Simulation summary

Compound & Symmetry & Case & expt. & Theory & Remark & Result \\
\hline
YAlN2 & P-6m2 & - & - & LDA & doubtful & directionally averaged hole effective mass (harmonic mean) 0.254 m_e \\
HfSnSi$_2$O$_8$ & No. 119 & - & - & SevenNet-0 (machine-learned potential) & - & lowest zone-center optical phonon frequency (negative if imaginary) 134.8 cm^-1 \\
cubic CsPbBr$_3$ & No. 221 & at 4.5 GPa & CsPbBr3 (Pm-3m) at ambient pressure: a = 5.87 Å (diffraction); CsPbBr3 (orthorhombic, Pnma) at ambient pressure: density 4.87 g/cm³ (300 K) & GGA-PBEsol & - & lattice parameter along the a axis 5.581 Å; density 5.537 g/cm3; nearest-neighbor distance averaged over all atoms 3.022 Å; shortest Pb–neighbor distance in the first coordination shell 2.791 Å; maximum distance from Pb to its first-shell neighbors 2.791 Å; volume change -13.72 % \\
AgBiF$_4$ & No. 65 & - & - & SevenNet-l3i5 (machine-learned potential) & without LO-TO splitting & highest-frequency Γ mode without LO–TO splitting 425 cm^-1 \\
BiS$_2$ & No. 12 & +1.6% axial strain along [100] at fixed cross-section & - & SCAN & - & m$_e$* 0.38 m_e \\
ordered Zn$_{0.5}$Cd$_{0.5}$GeO$_3$ & No. 146 & - & - & GGA-PBEsol & - & calculated VBM–CBM gap 1.6 eV \\
ordered Ge$_{2.5}$Sn$_{0.5}$N$_4$ & No. 6 & - & - & r²SCAN & - & V/N 13 Å3/atom \\
ordered Hf$_{0.75}$Zr$_{0.25}$S$_{1.25}$Se$_{0.75}$ & No. 8 & (100) biaxial strain, ε = +0.5% & - & r2SCAN+D3(BJ) & - & directionally averaged hole effective mass (harmonic mean) 0.309 m_e; ΔE vs. the undeformed cell 0.571 meV/atom; average in-plane normal stress (+ tensile, − compressive) 0.783 GPa \\
ordered Ge$_{0.3}$Si$_{0.7}$ & No. 44 & (001) biaxial strain, ε = -0.8% & - & GGA-PBEsol & - & calculated lowest direct band-gap energy E$_{dir}$ 0.359 eV \\
EuCd & R-3m & on the lattice of CaCd & - & GGA-PBEsol & - & net magnetization 3.8 Bohr magnetons per atom \\
BaHfGe$_2$Cl & No. 9 & uniaxially strained by +2.4% along [100] & - & GGA-PBEsol & - & V/N 26 Å3/atom \\
B1-MoN & No. 225 & - & MoN (P63mc): volume 10.01 Å³/atom (diffraction) & GGA-PBEsol & - & V/N 10 Å3/atom \\